First-principles data

PET-OMat-S (machine-learned potential) run on W2Al2O7 [C2/m, no. 12], at 2.5 GPa (remark: doubtful: it relaxed to a cell whose proportions differ from the given one's by over 8%) finished: cell volume per atom = 11.8 Å^3/atom
DFT (PBEsol) run on Hg2SnS2Te [I4/mmm], at 1.5 GPa finished: cell volume per atom = 23.5 Å^3/atom
DFT (PBEsol) run on scheelite-type PbWO4 [I41/a] finished: cell volume per atom = 14.8 Å^3/atom; vs measured: volume = 14.89 Å³/atom (diffraction)
MACE-MPA-0 (machine-learned potential) run on Cu4In3Sn3Sb2 [R3m] finished: cell volume per atom = 23.1 Å^3/atom
PET-MAD-S 1.6 (machine-learned potential) run on InNi2 [Pnma, no. 62], +1% uniaxial strain along [001] finished: cell volume per atom = 13.5 Å^3/atom; vs measured: unstrained InNi2 (P63/mmc): volume = 12.97 Å³/atom (diffraction)
DFT (PBEsol) run on GaMn3Hf2 [R-3m, no. 166] finished: cell volume per atom = 14.2 Å^3/atom
rVV10 run on C4Br2F6Te [C2/c], at 1.5 GPa finished: cell volume per atom = 16.4 Å^3/atom
mBEEF run on PbSnAlKO6 [R3, no. 146] finished: cell volume per atom = 12.8 Å^3/atom
r2SCAN+D3(BJ)-ATM run on Pd2Pt2Ba2P3 [I-4m2, no. 119] finished: cell volume per atom = 20.1 Å^3/atom
DFT (PBEsol) run on GaNi2BiO6 [R3, no. 146], -3.6% biaxial strain in the (11-20) plane finished: cell volume per atom = 10.1 Å^3/atom
MS-B86bl run on In3As2Sb [P-3m1, no. 164], -2.4% uniaxial strain along [0001] finished: cell volume per atom = 24.6 Å^3/atom
PET-OMat-S (machine-learned potential) run on Co3Ir3Mo2 [Pm, no. 6], +1.5% uniaxial strain along [100] finished: cell volume per atom = 13.3 Å^3/atom
PET-MAD-S 1.6 (machine-learned potential) run on RaPtCl6 [R-3m] finished: cell volume per atom = 27.3 Å^3/atom
hybrid DFT (HSE06) run on Mg2STe [Pmc21, no. 26] finished: cell volume per atom = 27.6 Å^3/atom
DFT (PBEsol) run on NiAs-type TiTe [P63/mmc], at 1.5 GPa finished: cell volume per atom = 20.1 Å^3/atom; vs measured: TiTe (P63/mmc) at ambient pressure: volume = 20.34 Å³/atom (diffraction)
OFR2 run on Ti2Sc2O7 [Fd-3m, no. 227] finished: cell volume per atom = 10.6 Å^3/atom